First-principles data

Q: What does r2SCAN+rVV10 give for trigonal scandium dichloride (ScCl₂) (P3̄m1, #164)?
A: The average volume per atom is 22.0 Å3/atom.

Task: estimate the DFT (r2SCAN) result for tetragonal InThTe (P4/nmm, #129).
Answer: average volume per atom 29.8 Å3/atom

Task: estimate the r2SCAN+rVV10 result for monoclinic silver tetrachloroaurate (AgAuCl₄) (C2/c, #15).
Answer: average volume per atom 24.0 Å3/atom
In experiments on AgAuCl4 (C2/c), the volume is 24.88 Å³/atom (diffraction).

Q: What does DFT (r2SCAN) give for monoclinic Tl₂HgHfSe₄ (C2/c, #15)?
A: The average volume per atom is 27.9 Å3/atom.

Q: What does DFT (r2SCAN) give for CsZnF3 (Pm-3m)?
A: The average volume per atom is 15.0 Å3/atom.

Task: estimate the DFT (r2SCAN) result for tetragonal dicalcium nitride (Ca₂N) (I4₁/amd, #141).
Answer: average volume per atom 22.4 Å3/atom
Experiment gives Ca2N (R-3m) a volume of 24.02 Å³/atom (298 K, diffraction).

Task: estimate the DFT (r2SCAN) result for tetragonal BaCa₂Si (I4/mcm, #140).
Answer: average volume per atom 34.3 Å3/atom

Q: What does r2SCAN+rVV10 give for orthorhombic PbSiTe₃ (Cmc2₁, #36)?
A: The average volume per atom is 35.8 Å3/atom.

Task: estimate the DFT (r2SCAN) result for cubic LuYHg₂ (Fm3̄m, #225).
Answer: average volume per atom 24.6 Å3/atom

Q: What does r2SCAN+rVV10 give for cubic platinum dibismuthide (PtBi₂) (Fm3̄m, #225)?
A: The average volume per atom is 26.0 Å3/atom.
In the lab, PtBi2 (Pa-3) shows a volume of 25.08 Å³/atom (diffraction).

Task: estimate the DFT (r2SCAN) result for RbNH2SO3 (Pbca).
Answer: average volume per atom 13.1 Å3/atom
In the lab, it shows a volume of 13.11 Å³/atom (298 K, diffraction).

Task: estimate the DFT (r2SCAN) result for Zr7Sn (P4/mmm).
Answer: average volume per atom 22.9 Å3/atom

Q: What does DFT (r2SCAN) give for SrBr2 (Pmn21)?
A: The average volume per atom is 34.7 Å3/atom.
Measurements on SrBr2 (P4/n) find a volume of 32.22 Å³/atom (diffraction).

Task: estimate the r2SCAN+rVV10 result for double perovskite Ba2YBiO6 (Fm-3m).
Answer: average volume per atom 15.8 Å3/atom
In the lab, Ba2YBiO6 (Fm-3m) shows a volume of 15.73 Å³/atom (diffraction).

Q: What does DFT (r2SCAN) give for cubic Ge₃(BO₃)₄ (I4̄3d, #220)?
A: The average volume per atom is 15.1 Å3/atom.

Q: What does DFT (r2SCAN) give for cubic BaCu₇Tl₃P₁₆ (P4̄3n, #218)?
A: The average volume per atom is 18.1 Å3/atom.

Q: What does DFT (r2SCAN) give for Rb2Pd3Se4 (Fddd)?
A: The average volume per atom is 27.4 Å3/atom.

Q: What does r2SCAN+rVV10 give for monoclinic RbBrF₂ (C2/m, #12)?
A: The average volume per atom is 21.4 Å3/atom.

Q: What does DFT (r2SCAN) give for Sr2PdSiC6 (P-6m2)?
A: The average volume per atom is 14.9 Å3/atom.

Task: estimate the DFT (r2SCAN) result for rhombohedral K₄BaBi₂ (R3m, #160).
Answer: average volume per atom 43.7 Å3/atom

Q: What does DFT (r2SCAN) give for BaCu2Ge2 (I4/mmm)?
A: The average volume per atom is 20.1 Å3/atom.

Task: estimate the DFT (r2SCAN) result for monoclinic RbAg₃Te₂ (C2/m, #12).
Answer: average volume per atom 29.0 Å3/atom
Experimentally, it has a volume of 28.47 Å³/atom (diffraction).

Q: What does DFT-PBE give for hexagonal LuBr₂ (P6₃/mmc, #194)?
A: The average volume per atom is 32.3 Å3/atom.

Q: What does DFT (r2SCAN) give for rhombohedral NaPdH₂ (R3̄m, #166)?
A: The average volume per atom is 11.3 Å3/atom.

Task: estimate the r2SCAN+rVV10 result for orthorhombic Cs₂Se₃ (Imm2, #44).
Answer: average volume per atom 36.9 Å3/atom
Experiment gives Cs2Se3 (Cmc21) a volume of 37.86 Å³/atom (diffraction).

Q: What does r2SCAN+rVV10 give for orthorhombic ordered In₀.₅Ga₀.₅Br₂ (Pnna, #52)?
A: The average volume per atom is 32.7 Å3/atom.

Q: What does r2SCAN+rVV10 give for Y2PtSe2 (R-3m)?
A: The average volume per atom is 27.6 Å3/atom.

Q: What does r2SCAN+rVV10 give for chalcopyrite silver indium telluride?
A: The average volume per atom is 33.5 Å3/atom.
Experiment gives AgInTe2 (I-42d) a volume of 33.02 Å³/atom (diffraction).

Q: What does DFT (r2SCAN) give for tetragonal CaAu₃Ge (P4/nmm, #129)?
A: The average volume per atom is 20.9 Å3/atom.

Task: estimate the r2SCAN+rVV10 result for orthorhombic copper(I) dicyanamide (CuC₂N₃) (Cmcm, #63).
Answer: average volume per atom 12.7 Å3/atom

Q: What does DFT (r2SCAN) give for rhombohedral Li₂SnTeO₆ (R3, #146)?
A: The average volume per atom is 10.3 Å3/atom.
As measured, Li2SnTeO6 (Pnn2) has a volume of 10.89 Å³/atom (diffraction).

Task: estimate the r2SCAN+rVV10 result for orthorhombic Ba₃I₅Cl (Imm2, #44).
Answer: average volume per atom 44.5 Å3/atom